At the DFT-LDA level, ZrS3 (zirconium trisulphide) (space group P21/m, monoclinic) shows a mean atomic volume of 19.5 A^3/atom.

According to OFR2, SnCu2Ca2 (space group C2/c, monoclinic) has a density of states within about 0.2 eV of the Fermi energy of 0.335 states/eV per atom.

At the DFT-LDA level, a neutral Se vacancy (site 1 of 2) in TiSn3S6Se2 (space group P3m1) (36-atom cell, from the pure elements) (remark: doubtful: it includes the strain energy of another functional's geometry) shows a formation energy E_f of 1.24 eV.

At the DFT (PBEsol) level, the (100) surface of GdTe2 (gadolinium ditelluride) (space group P4/nmm, tetragonal) (d_slab = 6.6 Å) (remark: doubtful) shows a density of states within about 0.2 eV of the Fermi energy of 0.645 states/eV per atom.

According to DFT (PBEsol), WV2HfN2 (space group P4mm, tetragonal) has a mean atomic volume of 11.5 A^3/atom.

According to r2SCAN+rVV10, the (010) surface of Tl2HgSe2 (space group Pbam) (22.8 Å film) has an EA of 4.60 eV.

At the hybrid DFT (HSE06) level, Rh4Co6NiRu (space group P-1) (remark: doubtful) shows a mean atomic volume of 13.0 A^3/atom.

At the HSE12s level, a neutral Pt vacancy in HfFe4Pt (space group F-43m) (24-atom cell) (remark: doubtful) shows a net spin magnetic moment per cell of 45.65 μ_B.

At the HSE03+SOC level, Ti incorporated on the Ta sublattice (Ti_{Ta}) in MoTaZr2C4 (space group P1, triclinic) (sublattice concentration 1/4) (remark: doubtful: the cells may differ in a second way, such as a distortion that only some of them made, so their differences needn't come from the stated change) shows a density of states within about 0.4 eV of the Fermi energy of 0.275 states/eV per atom.

At the DFT (PBEsol) level, Fe incorporated on the Cu sublattice (Fe_{Cu}) in AlCu2Ti (space group P63/mmc, hexagonal) (sublattice concentration 1/16) shows a substitution energy of -0.16 eV.

According to HSE12s, a (10-11) film of HfB2 (about 15 Å thick, with Zr for the outermost Hf) has a work function φ of 4.09 eV.

At the DFT (PBEsol) level, AuCu3-type Pd3Np shows an a of 4.076 angstrom. Experimentally, it has a = 4.095 Å.

At the DFT (PBEsol) level, Zn2Mg6S3O2SeTe2 (space group Pmm2, orthorhombic) shows a formation energy from the elements of -1.16 eV/atom.

According to SOGGA, Li4Nb4S7O (space group Cm) (remark: doubtful: it includes the strain energy of another functional's geometry) has a formation energy from the elements of -1.45 eV/atom.

According to hybrid DFT (HSE06), a neutral Cs vacancy (next to 2 H) in Cs4TeHI (space group I4mm) (35-atom cell) has a net spin magnetic moment per cell of 1 μ_B and a largest local spin magnetic moment μ_spin of 0.214 μ_B.

At the DFT (PBEsol) level, a neutral Ru monovacancy (V_{Ru}) in CuNi6Ru (space group P4/mmm, tetragonal) (simulation box of 32 atoms) shows a density of states within about 0.4 eV of the Fermi energy of 1.529 states/eV per atom, a spin polarization near the Fermi level of -19.54 %, a net spin magnetic moment per cell of 8.53 μ_B and a largest local spin magnetic moment μ_spin of 0.412 μ_B.